B2 ruthenium aluminide [Pm-3m, No. 221], -4.5% strain along [111], no Poisson relaxation / PBEsol / lowest optical phonon frequency at Γ (imaginary shown as negative) 326.5 cm-1 / phonon resistivity ρph perpendicular to c at T = 300 K 6.063 uOhm cm / ρc (phonon-limited, 300 K) 5.687 uOhm cm / λe-ph 0.348 / electron MFP at 300 K 9.754 nm [measured: unstrained RuAl (Pm-3m): resistivity = 14.3 μΩ cm (polycrystal, 300 K, van der Pauw)]
In6NP2As3 [P3m1, No. 156], ε_biax = +2% in the (0001) plane, all other strains zero / N12 / energy relative to the unstrained structure 8.459 meV atom⁻¹ / average of the two in-plane principal stresses (tension taken as positive) 2.754 GPa
ordered SrGa1.5Al2.5 [P-4m2, No. 115] / PBEsol / volume 21.1 A^3/atom
ordered TaMo0.5W1.5 [Cmmm, No. 65] / r2SCAN / λe-ph 0.231 / electron MFP at 300 K 17.82 nm
Mg2Zn2Se3S [Pc] / PBEsol / average high-frequency dielectric constant 5.626 / mean long-wavelength refractive index 2.372
MgPb3S3Se [R3m] / PBEsol / hole effective mass (harmonic mean over directions) 0.180 m0
Cu2IrAg [Pmmm], on the lattice of Ru2IrAg / optB88-vdW / density of states within about 0.2 eV of the Fermi energy 0.896 states/eV per atom / Fermi velocity averaged over the Fermi surface 3.487 10⁵ m/s
Ga3AlPBi3 [Pmm2, No. 25] / r2SCAN+D3(BJ) / density of states within about 0.2 eV of the Fermi energy 0.036 states/eV per atom